According to DFT (r2SCAN), LaTmS2 (R-3m) has a V/N of 23 Å^3/atom.
According to r2SCAN+rVV10, SrTiNF3 (Cmc21) has a net magnetic moment μ of 0.0 μ_B/atom.
At the DFT (r2SCAN) level, RbBi2F7 (R-3m, rhombohedral) shows a calculated density of 6.00 g/cm3 and a cohesive energy (E_coh) of 3.82 eV/atom.
At the DFT (PBE) level, FeNiSi (Pnma, orthorhombic) shows an energy relative to the most stable decomposition products of 46 meV per atom.
According to DFT (r2SCAN), CsAuHg (I-42m) has a net magnetic moment μ of 0.0 μ_B/atom.
At the DFT (r2SCAN) level, Au8In4Al7 (Pm) shows a V/N of 21 Å^3/atom.
According to DFT (PBE), KTbSe2 (R-3m, rhombohedral) (remark: 4f moments left out) has a net magnetic moment μ of 0.0 μ_B/atom.
At the optB86b-vdW level, matlockite-type BiOCl shows a V/N of 19 Å^3/atom. When BiOCl (P4/nmm) is measured, the volume is 18.52 Å³/atom (diffraction).
According to HSE06 with spin-orbit coupling, Na2AuSb (Cmcm, orthorhombic) has a HSE06 band-gap energy (SOC included) of 0.51 eV, a VBM spin splitting (HSE06) of 0.000 meV, a VBM Rashba splitting coefficient calculated with HSE06 of 0.00 eV Å, a HSE06 spin-splitting energy ΔE at the CBM of 0.000 meV, a HSE06 conduction-band-edge Rashba constant of 0.00 eV Å and a valence-band-edge valley splitting calculated with HSE06 of 0.000 meV.
At the DFT (r2SCAN) level, Rb2NpF6 (Cmcm, orthorhombic) shows a calculated density of 5.52 g/cm3, an energy relative to the most stable decomposition products of -37 meV per atom and a cohesive energy (E_coh) of 4.87 eV/atom.
At the DFT (r2SCAN) level, Fe3P4Se2 (P2_1/c, monoclinic) shows a calculated density of 5.99 g/cm3, an energy relative to the most stable decomposition products of 4 meV per atom and a cohesive energy (E_coh) of 4.02 eV/atom.
At the DFT (r2SCAN) level, Li6SrON2 (P-3m1) shows a calculated min. direct gap of 2.29 eV.
According to hybrid DFT (HSE06), NaCu2VSe4 (Ama2, orthorhombic) has a calculated energy band gap of 1.5 eV.
According to r2SCAN+rVV10, ordered Mg0.5Zn0.5Mn2As2 (I-42m, tetragonal) has a net magnetic moment μ of 0.0 μ_B/atom.
According to DFT (r2SCAN), LaCoGe3 (I4mm, tetragonal) has a calculated density of 7.43 g/cm3, an energy relative to the most stable decomposition products of -52 meV per atom, a cohesive energy (E_coh) of 4.63 eV/atom and a total DOS at the Fermi energy of 0.35 per eV per atom.
At the r2SCAN+D4 level, H4POBr (P1) shows a calculated density of 2.13 g/cm3.
At the DFT (r2SCAN) level, V2NiAl7 (I4/mmm) shows a V/N of 14 Å^3/atom.
According to r2SCAN+rVV10, Ag3TaTe4 (P-43m) has a calculated density of 6.57 g/cm3, an energy relative to the most stable decomposition products of 0 meV per atom and a cohesive energy (E_coh) of 3.70 eV/atom.
At the r2SCAN+rVV10 level, TiBe (Pm-3m) shows a calculated density of 3.78 g/cm3, an energy relative to the most stable decomposition products of 26 meV per atom, a cohesive energy (E_coh) of 4.56 eV/atom and a total DOS at the Fermi energy of 0.24 per eV per atom.
According to DFT (r2SCAN), Li8VO6 (R-3, rhombohedral) has a calculated density of 2.78 g/cm3, an energy relative to the most stable decomposition products of 42 meV per atom and a cohesive energy (E_coh) of 4.46 eV/atom.
According to DFT (r2SCAN), TaB2 (R-3m, rhombohedral) has a formation energy of -0.7 eV/atom. As measured, TaB2 (hexagonal, P6/mmm) has a formation enthalpy of -209.2 kJ/mol (298 K).
According to r2SCAN+rVV10, AgCuIBr (R3m, rhombohedral) has a formation energy of -0.3 eV/atom.
According to DFT (PBE), ZrNi12B6 (R-3m, rhombohedral) has a V/N of 10 Å^3/atom.
According to DFT (r2SCAN), LiTi2Al (Fm-3m, cubic) has a net magnetic moment μ of 0.0 μ_B/atom.